RPBE gives wurtzite MgO an E − E_rocksalt of 101.9 meV/atom.

DFT (PBEsol) predicts that MgCdGe2P4 (I-4, No. 82) has a direction-averaged hole mass mh (harmonic mean) of 0.247 m_e.

MACE-MPA-0 (machine-learned potential) predicts that Li3ScAs2Mo2O14 (P-1, No. 2) (remark: without LO-TO splitting) has a maximum zone-center phonon frequency (no LO-TO splitting) of 900 cm-1.

DFT (PBE) predicts that zincblende ScN (F-43m, No. 216) has an incompressibility of 141 GPa. Experiment gives ScN (Fm-3m) a bulk modulus of 221 GPa (powder, synchrotron XRD in a diamond anvil cell to 53.9 GPa).

DFT (PBEsol) gives zincblende Sn0.5Ge0.5 (remark: doubtful) a N(E) within ~0.2 eV of EF of 0.045 states/eV per atom.

DFT (PBE) predicts that Mg2Cd2Se3Te (P3m1) (+1.2% biaxial strain in the (0001) plane) (remark: without LO-TO splitting) has a maximum zone-center phonon frequency (no LO-TO splitting) of 292 cm-1.

HSE06@PBE gives BaCaZr2O6 (P4/mmm, No. 123) (fixed SrCaZr2O6 cell) a calculated E_gap of 5.15 eV.

DFT (PBEsol) predicts that Sr3GeS (P3m1, No. 156) has a calculated direct band gap of 0.634 eV.